ordered Rb0.5K0.5Cl (space group P4/mmm), +0.5% axial strain in the [100] direction by DFT (PBE) → length of lattice vector c 6.552 Å, mass per unit volume 2.300 g/cm3, mean distance to the closest neighbouring atom 3.276 Å, smallest first-neighbour distance of potassium 3.276 Å, longest K bond length in the first coordination shell 3.282 Å, average strain perpendicular to the loading direction -0.152 %; vs observed: unstrained Rb0.5K0.5Cl (alloy, rock salt, Fm-3m): density = 2.434 g/cm³ (300 K, X-ray density)
Cu4Ge2Hf3 (space group P-62m), +3.6% axial strain in the [11-20] direction by DFT (PBE) → cell volume per atom 16.0 Å³ per atom
ordered Cd0.25Hg0.25Zn0.5S (space group P3m1), +3% isotropic strain within the (0001) plane by r2SCAN meta-GGA → cell volume per atom 23.4 Å³ per atom
Cd4CoPr (space group Pmma) by DFT (PBE) → formation enthalpy -0.11 eV atom⁻¹
In3Lu (space group Pm-3m) by LDA+U → cell volume per atom 22.3 Å³ per atom; vs observed: volume = 23.59 Å³/atom (diffraction)
ordered InTe0.5Se0.25S0.25 (space group P3m1), -4.5% isotropic strain within the (0001) plane by SevenNet-l3i5+D3(BJ) (machine-learned potential) → cell volume per atom 30.6 Å³ per atom
Cu2F7KNi (space group C2/c) by PBE+U → net magnetic moment μ 0.00 μB per atom
La3NbO7 (space group Cmcm), -1.2% axial strain in the [100] direction by HSE06@PBE → calculated band gap 4.82 eV; vs observed: unstrained La3NbO7 (phase not stated): band gap = 3.9 eV (powder)
ordered Mg0.5Cd0.25Zn0.25Te (space group P3m1), ordered P3m1 structure with 10% unlike-atom pairs by SevenNet-0 (machine-learned potential) → formation enthalpy -0.69 eV atom⁻¹
InS (indium monosulfide) (space group P-6m2), (0001) biaxial strain, ε_∥ = +3%, ε_⊥ = 0 by PBE+D3(BJ) → energy relative to the unstrained structure 12.41 meV atom⁻¹, mean biaxial stress (tension positive) 2.720 GPa
ordered SnS1.25Se0.75 (space group P3m1) by PBE+D3(BJ) → cell volume per atom 23.6 Å³ per atom
BrCuTe2, two-dimensional (2D) nanosheet by PET-MAD-S 1.6 (machine-learned potential) → lowest optical phonon frequency at Γ (imaginary shown as negative) 44.23 cm⁻¹
NaLaHfTiO6 (space group F-43m) by SevenNet-l3i5 (machine-learned potential) → cell volume per atom 12.8 Å³ per atom
VCuI2F (space group P2/m), on the lattice of VCuBr2F by DFT (PBEsol) → N(E) within ~0.2 eV of E_F 0.524 states/eV per atom, spin polarisation in the vicinity of the Fermi level 76.32 %, maximum local spin moment 2.314 μ_B
Pd (palladium) (space group Fm-3m) by PW91 → single-crystal elastic constant C44 71.23 GPa, ν (Hill average) 0.381, polycrystalline longitudinal elastic wave velocity v_l 4.439 km s⁻¹, transverse sound velocity v_t of the polycrystalline aggregate 1.950 km s⁻¹, Debye temperature from elastic wave velocities 264.1 K; vs observed: C44 = 71.6 GPa (single crystal, 298 K), Poisson's ratio = 0.385 (fcc), longitudinal speed of sound = 4540 m/s (fcc, 293 K), transverse speed of sound = 1900 m/s (fcc), Debye temperature = 275 K (from elastic constants, elastic constants extrapolated to 0 K)
Ge2NBr, sheet, on the lattice of Ge2NI by PW91 → ionization potential (IP) 5.45 eV